{"compound": "TaMnNiRh", "space_group": "#119", "method": "PBEsol", "lattice parameter along the a axis [Å]": 3.734, "lattice constant c [Å]": 7.551, "D_calc [g/cm^3]": 12.54, "nearest-neighbor distance averaged over all atoms [Å]": 2.640, "minimum first-shell distance around Rh [Å]": 2.640, "first-shell Rh bond distance (max.) [Å]": 2.655}
{"compound": "Hf2SnSSe5", "space_group": "#156", "system": "+2% biaxial strain in (0001), no Poisson relaxation", "method": "LDA", "electron band mass [m_e]": 0.44}
{"compound": "scandium oxide (Sc2O3)", "space_group": "#148", "method": "PBEsol", "remark": "without LO-TO splitting", "highest optical phonon frequency at Γ [1/cm]": 647, "measured": "Sc2O3 (Ia-3): highest zone-centre phonon = 669 cm⁻¹ (powder, Raman)"}
{"compound": "Ti2Co3Si", "space_group": "#194", "method": "PBEsol+SOC", "DOS within ~0.4 eV of EF [states/eV per atom]": 1.089}
{"compound": "CaMgPF", "space_group": "#129", "method": "rev-vdW-DF2", "electron band mass [m_e]": 0.40}
{"compound": "platinum pernitride (PtN2)", "space_group": "#205", "system": "+0.5% strain applied along the [001] axis", "method": "HSE06", "volume [Å^3/atom]": 9.2}
{"compound": "CuGaSiTe4", "space_group": "I-4", "method": "r²SCAN", "hole eff. mass (directional harmonic avg.) [m_e]": 0.284, "G_Hill [GPa]": 22.00, "polycrystalline Young's modulus (Hill) [GPa]": 55.01, "C11 [GPa]": 56.74, "C12 [GPa]": 19.62}
{"compound": "Cd2Zn4S3Se3", "space_group": "P3m1", "method": "PBEsol", "ΔEf [eV atom⁻¹]": -0.64}
{"compound": "BaPrAlO4", "space_group": "Fmm2", "method": "N12", "remark": "doubtful: it relaxed to a cell whose proportions differ from the given one's by over 8%", "calculated VBM–CBM gap [eV]": 0.23}
{"compound": "Mo3GeSi5", "space_group": "#107", "method": "SevenNet-l3i5 (machine-learned potential)", "bulk modulus K [GPa]": 204}
{"compound": "Fe3CoMnNi", "space_group": "#99", "system": "under biaxial strain of -0.8% in the (001) plane", "method": "PBEsol+SOC", "DOS within ~0.2 eV of EF [states/eV per atom]": 1.363, "maximum local spin moment [μ_B]": 2.698, "largest orbital moment magnitude on any atom [μ_B]": 0.067}
{"compound": "FeCo2Ga3", "space_group": "#123", "system": "under biaxial strain of +2% in the (001) plane", "method": "MVS", "remark": "doubtful: the cells may be in different spin or electronic states, so their differences needn't come from the stated change", "net magnetic moment μ [μB/atom]": 0.50}